formula  space group  system  functional  remark  result  expt.
tetragonal intermetallic ScAg3  I4/mmm  -  r2SCAN meta-GGA  -  bulk modulus 99 GPa  -
monoclinic intermetallic CoNi4Be8  C2/m  -  r2SCAN meta-GGA  -  formation energy -0.35 eV per atom  -
HgAsP  I212121  -  r2SCAN+rVV10  -  magnetic moment 0.00 μB per atom  -
2H-CuAlO2  -  -  r2SCAN+U  -  mean linear thermal expansion at 300 K in the full quasi-harmonic approximation by r2SCAN+U 6.5 10⁻⁶/K; share of the positive part of the expansion at 300 K that modes with a negative Grüneisen parameter cancel, by r2SCAN+U 3 %; lowest thermal expansion in any direction at 300 K by r2SCAN+U 2.2 10⁻⁶/K; highest thermal expansion in any direction at 300 K by r2SCAN+U 8.4 10⁻⁶/K  CuAlO2 (delafossite, R-3m): linear thermal expansion coefficient 11.2 10⁻⁶/K (along a, 298 to 1273 K)
cubic Be3Sc2Th3O12 (beryllium scandium thorium oxide)  Ia-3d  -  r2SCAN meta-GGA  -  volume 11.7 Å³ per atom  -
monoclinic NdCrOSe2  C2/m  (20-1) face  r2SCAN meta-GGA  perhaps lowered by a distortion  surface energy 1.21 J/m²  -
cubic GeSi4Se6  F-43m  -  r2SCAN meta-GGA  -  bulk modulus 37 GPa  -
trigonal KGa5N5H  P3m1  temperature: 300  r2SCAN meta-GGA  -  lattice thermal conductivity along c at 300 K by the Boltzmann equation in r2SCAN 8.63 W/(m K)  -
WRe3  P63/mmc  -  r2SCAN meta-GGA  -  shear modulus 99.9 GPa; Young's modulus 275 GPa  -
IrSb  P63/mmc  -  DFT (PBEsol)  -  density 13.51 g/cm³; energy above competing phases 110 meV/atom; states at Fermi level 0.49 per eV per atom  -
HgGa2O4  Pnma  (101) surface  r2SCAN meta-GGA  -  surface energy 0.95 J/m²  -
orthorhombic CaBeI4 (calcium beryllium iodide)  Pnma  -  r2SCAN+rVV10  -  magnetic moment 0.00 μB per atom  -
rhombohedral Ba2Ta5Nb10O32 (barium tantalum niobium oxide)  R3  -  r2SCAN meta-GGA  -  largest atomic moment 0.09 μB; magnetisation 0.01 T; size of the spin polarisation at Fermi level 15 %  -
Cs2CdGeTe4  C2/c  temperature: 300  Boltzmann equation in PET-MAD, on a structure that the potential relaxed and DFT didn't  -  mean width of the phonons, as a share of their frequency, at 300 K by the Boltzmann equation in a learned potential 8.75 %  -
MgHg3Se4  P-43m  -  r2SCAN+rVV10  -  formation energy -0.52 eV per atom  -
cubic Ba2AuAs (barium gold arsenide)  Fm-3m  pair: As Au  a learned potential  -  cost of the cheapest exchange of two atoms by a learned potential, in cells that it relaxed and DFT didn't 1.05 eV; height of the lowest other order in the smallest cells, or in any if it lies clearly below the crystal, by a learned potential, in cells that it relaxed and DFT didn't 25 meV per atom  -
rocksalt YN  -  temperature: 300, carriers: holes, doping: 19  r2SCAN meta-GGA  -  ratio of the best axis's peak power factor with holes at 300 K by AMSET to the worst axis's at that doping 1.0; peak figure of merit with holes at 300 K for an assumed lattice 0.29; holes' deformation potential 3.6 eV; electronic permittivity, as AMSET was given it 9.6; static permittivity, as AMSET was given it 79.1; polar phonon's effective energy 68 meV  -
orthorhombic Cd2ZnSe3 (cadmium zinc selenide)  Imm2  -  HSE06 hybrid DFT  -  theoretical band gap 1.71 eV  Cd2ZnSe3 (alloy, P63mc): band gap 1.99 eV (295 K, photoluminescence)
tetragonal Y6Bi2O7 (yttrium bismuth oxide)  P-4m2  -  r2SCAN+rVV10  with spin-orbit coupling  energy above competing phases 82 meV/atom  -
orthorhombic MgIrB4 (magnesium iridium boride)  Pbam  -  r2SCAN meta-GGA  -  shear modulus 136 GPa; Young's modulus 340 GPa  -
orthorhombic Cs2SnSb2 (cesium tin antimonide)  Ibam  -  r2SCAN+rVV10  -  density 4.49 g/cm³; energy above competing phases -3 meV/atom; cohesive energy 2.65 eV/atom  -
K2Na2ScIn3O8  R-3m  -  r2SCAN meta-GGA  -  volume 13.2 Å³ per atom  -
orthorhombic RbAuSnTe3 (rubidium gold tin telluride)  Ibam  -  HSE06 hybrid DFT  -  theoretical band gap 1.41 eV  -
tetragonal LiYH4 (lithium yttrium hydride)  I4_1/a  (101) face  r2SCAN meta-GGA  -  surface energy 0.65 J/m²  -
tetragonal MgAl2Te4 (magnesium aluminum telluride)  I-42m  -  r2SCAN+rVV10  -  lattice thermal conductivity in its best direction at 300 K by the Boltzmann equation in r2SCAN 9.48 W/(m K)  -
TiO2  C2/m  -  HSE06, on the structure from B3LYP  -  electronic permittivity in HSE06 3.92  TiO2 (rutile, P42/mnm): electronic permittivity 7.33 (low temperature)
cubic intermetallic LiMg2Ag  Fm-3m  -  r2SCAN meta-GGA  -  volume 18.3 Å³ per atom  -
trigonal Mg2GaSbTe2  P3m1  (01-14) face  r2SCAN+rVV10  -  surface energy 0.50 J/m²  -
rhombohedral BaMo6O12 (barium molybdenum oxide)  R-3  -  r2SCAN meta-GGA  -  formation energy -2.16 eV per atom  -
cubic intermetallic Ta2ReMn  Fm-3m  -  r2SCAN+rVV10  -  density 16.51 g/cm³; energy above competing phases 28 meV/atom; cohesive energy 7.34 eV/atom; states at Fermi level 0.22 per eV per atom  -
monoclinic PdRe2O8 (palladium rhenium oxide)  C2  -  vdW-DF3-opt2  -  theoretical band gap 1.60 eV  -
antiperovskite Fe3PdN  -  -  r2SCAN meta-GGA  -  shear modulus 51 GPa; Young's modulus 141 GPa  -